Within r²SCAN, La3InO6(110) in Cmc2_1 is found to have a specific surface energy of 0.80 J/m^2.
Within r²SCAN, Li2MgSiTe4(101) in I-4 (remark: may be polar) is found to have a specific surface energy of 0.37 J/m^2.
Ta2Zn3Al14Si in P4/mmm was studied in r²SCAN, where its Ep,mid/Ep,max of the three principal plasma energies equals 1, its α_sol (flat surface) equals 21 %, its luminous transmittance in daylight (10 nm film) equals 11 %, its plasmonic figure of merit −ε′/ε″ at 633 nm equals 0.97, its power reflection coefficient at 633 nm equals 80 % and its variation of reflectance R with polarisation at 633 nm equals 0 points.
When WP (Pnma) is measured, the volume is 14.39 Å³/atom (diffraction). Within r²SCAN, WP in P4_2mc is found to have a mean atomic volume of 14.4 Å3/atom.
Within Boltzmann equation in PET-MAD, on a structure that the potential relaxed and DFT didn't, Ga2OF4 in P-1 (temperature: 300) is found to have a proportion of lattice thermal conductivity due to interband phonon tunnelling at 300 K (Boltzmann transport, machine-learned interatomic potential) of 14.00 %, a proportion of heat-carrying phonon scattering due to 4-phonon interactions at 300 K (Peierls-Boltzmann equation, machine-learning force field) of 10.0 %, a mean free path above which phonons carry half of the heat at 300 K (Boltzmann transport, machine-learned potential) of 13.8 nm, a BTE-calculated a-axis lattice thermal conductivity κL at T = 300 K using a machine learning potential (MLP) of 3.48 W/(m K), a κL along b at 300 K (BTE, MLIP) of 3.73 W/(m K) and a lattice contribution to the c-axis thermal conductivity at 300 K from Boltzmann transport theory with a machine learning potential (MLP) of 4.89 W/(m K).
Fe2Co(102) in I4/mmm was studied in r²SCAN, where its WF equals 4.46 eV.
In experiments on GaN (P63mc), the band gap is 3.4 eV (bulk) and the density is 6.15 g/cm³ (298 K). Within HSE, GaN in Pm-3n is found to have a calculated smallest direct gap of 2.80 eV, a calculated density of 4.99 g/cm3 and a formation energy with respect to competing phases of 147 meV per atom.
Experimentally, MgB7 (Imma) has a density of 2.59 g/cm³ (MgAlB14 type, powder). MgB7 in Imma was studied in HSE, where its calculated smallest direct gap equals 2.52 eV, its calculated density equals 2.66 g/cm3 and its formation energy with respect to competing phases equals -36 meV per atom.